{"compound": "NaNbO3", "space_group": "R3m", "method": "HSE06@PBE", "calculated band gap [eV]": 4.11, "measured": "NaNbO3 (Pbcm): band gap 3.48 eV"}
{"compound": "alpha-Ti", "space_group": "P63/mmc", "method": "r2SCAN meta-GGA", "remark": "without LO-TO splitting", "top optical phonon [cm⁻¹]": 170}
{"compound": "bct carbon", "space_group": "I4/mmm", "method": "HSE06 hybrid DFT", "calculated smallest direct gap [eV]": 5.972, "measured": "C (Fd-3m): smallest direct gap 7.3 eV (ultraviolet reflectance with Kramers-Kronig analysis)"}
{"compound": "tetragonal rutile stannic oxide", "method": "revPBE", "volume [Å³ per atom]": 12.7, "measured": "volume 11.91 Å³/atom (diffraction)"}
{"compound": "MgZn2Se3", "space_group": "P3m1", "method": "DFT (PBEsol)", "elastic Debye temperature [K]": 255.6}
{"compound": "ZrWS4", "space_group": "P-6m2", "method": "PBE+D3(BJ)", "remark": "doubtful", "density of states within about 0.2 eV of the Fermi level [states/eV per atom]": 0.180}
{"compound": "TaTi3Si4", "space_group": "Pmmm", "system": "+1.5% uniaxial strain along [100]", "method": "DFT (PBEsol)", "longest distance from Si to its first shell of neighbours [Å]": 2.878, "mean transverse strain [%]": -0.515}
{"compound": "CsO3Cl", "space_group": "Pnma", "method": "PET-OMat-S (machine-learned potential)", "volume [Å³ per atom]": 24.3, "measured": "CsO3Cl (R3m): volume 19.67 Å³/atom (298 K, diffraction)"}